First-principles data

| Compound | Symmetry | Case | measured | Theory | Result |
|---|---|---|---|---|---|
| InTe | #194 | - | - | DFT-LDA | lowest q = 0 optical phonon frequency ν_opt (minus sign if imaginary) 19.07 cm⁻¹ |
| Sb2Te3 | - | sheet, +1.6% uniaxial strain along a shortest lattice vector | - | PET-OMat-S (machine-learned potential) | lowest q = 0 optical phonon frequency ν_opt (minus sign if imaginary) 44.32 cm⁻¹ |
| trigonal Se | P3221 | +0.8% biaxial strain in the (0001) plane | - | PBEsol+D3 | lowest q = 0 optical phonon frequency ν_opt (minus sign if imaginary) 135.6 cm⁻¹ |
| MnCo₂ | #164 | at a pressure of 2.5 GPa | - | PET-OMAD-S (machine-learned potential) | lowest q = 0 optical phonon frequency ν_opt (minus sign if imaginary) 137.7 cm⁻¹ |
| Ni₃SSe₂ | #63 | - | - | MACE-MPA-0 (machine-learned potential) | lowest q = 0 optical phonon frequency ν_opt (minus sign if imaginary) -56.45 cm⁻¹ |
| ZnSiN2 | P3m1 | - | - | PET-OMAD-S (machine-learned potential) | lowest q = 0 optical phonon frequency ν_opt (minus sign if imaginary) 174.1 cm⁻¹ |
| LaScO3 | I4/mcm | - | - | MACE-MPA-0+D3(BJ) (machine-learned potential) | lowest q = 0 optical phonon frequency ν_opt (minus sign if imaginary) -162.1 cm⁻¹ |
| cubic KTaO₃ | - | under biaxial strain of +2% in the (001) plane | - | SevenNet-l3i5 (machine-learned potential) | lowest q = 0 optical phonon frequency ν_opt (minus sign if imaginary) -210.9 cm⁻¹ |
| In₂GaSb₃ | #8 | - | - | MACE-MPA-0 (machine-learned potential) | lowest q = 0 optical phonon frequency ν_opt (minus sign if imaginary) 37.63 cm⁻¹ |
| wurtzite CdO | P63mc | +2% biaxial strain in the (0001) plane | - | r2SCAN meta-GGA | lowest q = 0 optical phonon frequency ν_opt (minus sign if imaginary) 73.03 cm⁻¹ |
| vacancy-ordered double perovskite Cs₂TeCl₆ | - | - | - | r2SCAN meta-GGA | lowest q = 0 optical phonon frequency ν_opt (minus sign if imaginary) 46.45 cm⁻¹; average electronic part of the relative permittivity 3.120 |
| K₂CdZnBi₂ | #187 | - | - | WC | lowest q = 0 optical phonon frequency ν_opt (minus sign if imaginary) -41.46 cm⁻¹ |
| cadmoselite (CdSe) | - | - | - | DFT (PBE) | lowest q = 0 optical phonon frequency ν_opt (minus sign if imaginary) 34.66 cm⁻¹ |
| Pb2BrI3 | P3m1 | - | - | SevenNet-l3i5+D3(BJ) (machine-learned potential) | lowest q = 0 optical phonon frequency ν_opt (minus sign if imaginary) 13.45 cm⁻¹ |
| Cd₂HgS₃ | #44 | under biaxial strain of -1.5% in the (001) plane | - | DFT (PBEsol) | lowest q = 0 optical phonon frequency ν_opt (minus sign if imaginary) 30.64 cm⁻¹ |
| Si | #206 | under biaxial strain of +1.5% in the (001) plane | - | SCC-DFTB (tight binding) | lowest q = 0 optical phonon frequency ν_opt (minus sign if imaginary) 172.2 cm⁻¹ |
| hcp Rh | P63/mmc | - | - | GFN1-xTB (tight binding) | lowest q = 0 optical phonon frequency ν_opt (minus sign if imaginary) 91.10 cm⁻¹ |
| fluorite-type SrCl₂ | - | - | electronic permittivity 2.72 (fluorite) | DFT (PBEsol) | lowest q = 0 optical phonon frequency ν_opt (minus sign if imaginary) 140.6 cm⁻¹; average electronic part of the relative permittivity 3.015 |
| GeSi₉ | #82 | - | - | GFN1-xTB (tight binding) | lowest q = 0 optical phonon frequency ν_opt (minus sign if imaginary) 123.9 cm⁻¹ |
| Zn4GeSiO8 | P3m1 | - | - | SevenNet-0 (machine-learned potential) | lowest q = 0 optical phonon frequency ν_opt (minus sign if imaginary) 12.11 cm⁻¹ |
| GaAl2N3 | P3m1 | +1% biaxial strain in the (11-20) plane | GaAl2N3 (alloy, P63mc): refractive index 2.176 (film, in the basal plane, prism coupling at 632.8 nm) | DFT (PBEsol) | lowest q = 0 optical phonon frequency ν_opt (minus sign if imaginary) 144.2 cm⁻¹; average electronic part of the relative permittivity 5.031; isotropically averaged refractive index n(λ → ∞) 2.243 |
| hexagonal ZnS | - | sheared by +2.4% between the [112̄0] and [11̄00] axes | - | PET-OMat-S (machine-learned potential) | lowest q = 0 optical phonon frequency ν_opt (minus sign if imaginary) 73.03 cm⁻¹ |
| Hg2Mg4Se3Te3 | P3m1 | - | - | r²SCAN+D3(BJ) | lowest q = 0 optical phonon frequency ν_opt (minus sign if imaginary) 16.63 cm⁻¹ |
| La₂BiAlO₆ | #123 | - | - | PET-OMat-S (machine-learned potential) | lowest q = 0 optical phonon frequency ν_opt (minus sign if imaginary) -249.3 cm⁻¹ |